| crystal | symmetry | case | theory | remark | result | experiment |
|---|---|---|---|---|---|---|
| In2GaAlN4 | Pm | +2% uniaxial strain along [010] | r²SCAN | - | m_e* 0.13 m_0 | - |
| NaFeN | P63mc | -1% biaxial strain in the (10-10) plane | PET-OMat-S+D3(BJ) (machine-learned potential) | without LO-TO splitting | ω_max(Γ) 641 cm-1 | - |
| FeCo2Ni3 | P2/m | +1.5% biaxial strain in the (001) plane | EAM (force field) | - | E_strained − E_unstrained 5.266 meV atom⁻¹; half-trace of the in-plane stress tensor (compression negative) 4.811 GPa | - |
| Ba2CuSe3 | P-6 | - | PW91 | - | D(E) averaged from about 0.2 eV below to about 0.2 eV above E_F 0.796 states/eV per atom; spin polarization ratio near the Fermi energy -18.67 %; maximum local spin moment 0.248 μB | - |
| Li2AsBiO6 | R3 | - | MACE-MPA-0 (machine-learned potential) | - | volume per atom 11 Å³/atom | - |
| MnCdC2O6 | R-3 | - | r2SCAN+rVV10 | doubtful: it includes the strain energy of another functional's geometry | formation energy per atom -1.7 eV atom⁻¹ | - |
| CdPb3O4 | - | sheet, +0.8% biaxial strain in its plane | HSE06@PBE | - | theoretical minimum direct band gap 2.672 eV | - |
| LaLuSc2O6 | P-3m1 | - | GGA-PBEsol | - | mass density 5.979 g cm⁻³; nearest-neighbor distance averaged over all atoms 2.103 Å; cell parameter a 3.621 Å; c 12.22 Å; avg. NN distance at the Lu site (6 neighbors) 2.284 Å | - |
| In2B3As5 | Imm2 | - | GGA-PBEsol | - | theoretical band-gap energy 0.0 eV | - |
| MnFe2 | P-3m1 | +1.5% biaxial strain in the (0001) plane | GGA-PBE | - | strain component in the direction normal to (0001) -0.842 % | - |
| 4H-SiC | P63mc | at 2.5 GPa | GFN1-xTB (tight binding) | without LO-TO splitting | ω_max(Γ) 772 cm-1 | SiC (3-layer polytype, F-43m) at ambient pressure: highest zone-centre phonon 795 cm⁻¹ (Raman) |
| WTeO6 | - | two-dimensional (2D) nanosheet | GGA-PBEsol | doubtful: it includes the strain energy of another functional's geometry | formation energy per atom -1.3 eV atom⁻¹ | - |